Formula & Space group & Case & experimental value & Functional & Remark & Result \\
\hline
Al$_4$SiO$_8$ & C2/m & at p = 1.5 GPa & - & GGA-PBEsol & - & atomic volume 9.5 Å^3/atom \\
cubic perovskite MoPbO$_3$ & - & at p = 2 GPa & - & GGA-PBE & - & density of states within about 0.2 eV of the Fermi energy 0.397 states/eV per atom \\
LiNCO & R3m & - & - & GGA-PBEsol & - & lowest Γ-point phonon frequency excluding acoustic modes (imaginary reported as negative) 88.81 cm⁻¹; mean clamped-ion dielectric constant 2.582; n$_∞$ (orientational average) 1.607; n$_e$ − n$_o$ 0.332 \\
BaSrBi & I4/mmm & +1% biaxial strain in the (001) plane & - & GGA-PBEsol & - & atomic volume 40.3 Å^3/atom \\
KHF2 & I4/mcm & -0.75% uniaxial strain along [100] & - & GGA-PBE & doubtful & hole effective mass (harmonic mean over directions) 4.648 m_0 \\
CuCaOS & Pmmm & - & - & GGA-PBE & doubtful & density of states within about 0.2 eV of the Fermi energy 0.255 states/eV per atom \\
V$_3$Ti$_3$C$_2$N$_4$ & C2/m & - & - & PET-OMat-S (machine-learned potential) & - & atomic volume 9.4 Å^3/atom \\
Al$_2$LuYO$_6$ & P$\bar{3}$m1 & +2% isotropic strain within the (10$\bar{1}$0) plane & - & r2SCAN meta-GGA & - & unit-cell parameter c 11.66 Å; crystal density 5.839 g cm⁻³; average nearest-neighbor distance 1.937 Å; minimum distance from Lu to its nearest neighbors 2.223 Å; maximum distance from Lu to its first-shell neighbors 2.247 Å; ε$_{zz}$ (z normal to the (10$\bar{1}$0) plane) -2.000 % \\
TaTiHfN$_3$ & P3m1 & - & - & LAK & - & density of states within about 0.2 eV of the Fermi energy 0.352 states/eV per atom \\
MgHfTa2O8 & P2 & - & - & MACE-MPA-0 (machine-learned potential) & - & G$_{VRH}$ 71.26 GPa; Young's modulus (Voigt–Reuss–Hill average) 185.9 GPa; Poisson's ratio from the Hill-averaged bulk and shear moduli 0.304; speed of sound (longitudinal, polycrystalline) 5.609 km/s; transverse acoustic velocity v$_T$ in polycrystalline form 2.975 km/s; Debye temperature from elastic constants 433.5 K \\
TiSnSr$_2$O$_6$ & Amm2 & - & - & rigid-ion Morse (force field) & doubtful & atomic volume 12.8 Å^3/atom \\
rock-salt LaN & Fm$\bar{3}$m & - & volume = 18.62 Å³/atom (diffraction) & rev-vdW-DF2 & - & atomic volume 18.7 Å^3/atom \\